BiPO4 (P3221): theory against experiment

Density: calculated: r2SCAN+rVV10 5.6 g/cm³; DFT (r2SCAN) 5.51 g/cm³ | measured: 5.534 g/cm³ (ximengite, X-ray)
Volume: calculated: r2SCAN+rVV10 15.03 Å³/atom; DFT (r2SCAN) 15.28 Å³/atom | measured: 15.08 Å³/atom (diffraction)